Calculated properties

* lithium cyanamide [I4/mmm], ε_biax = -1.5% in the (001) plane: PBEsol computed energy band gap 3.69 eV
* 2H-tin disulfide, -0.75% [11̄00] uniaxial strain: HSE06@PBE (remark: doubtful: the step to a band edge, which was taken from another method's bands, may not hold here) computed energy band gap 2.01 eV [measured: SnS2 (P-3m1): band gap 2.1 eV (n-type)]
* NaNCO [R3m], at 4 GPa: HSE06@PBE computed energy band gap 6.09 eV
* rhombohedral barium titanate, P = 7.5 GPa: GW (G₀W₀@LDA) computed energy band gap 3.42 eV [measured: BaTiO3 (tetragonal, P4mm) at ambient pressure: band gap 3.2 eV (approximate)]
* half-Heusler titanium cobalt antimonide: WC computed energy band gap 1.10 eV
* rutile SnO2 [P42/mnm], +3% biaxial strain in the (001) plane: PBE+D3(BJ) computed energy band gap 0.56 eV [measured: unstrained SnO2 (P42/mnm): band gap 3.6 eV (300 K, optical)]
* B1 sodium chloride, P = 4 GPa: HSE06 computed energy band gap 7.14 eV [measured: NaCl (Fm-3m) at ambient pressure: band gap 8.5 eV]
* AuAgLi₂ [Fm3̄m], constrained to the AuAgZn₂ lattice: r2SCAN+rVV10 computed energy band gap 0.00 eV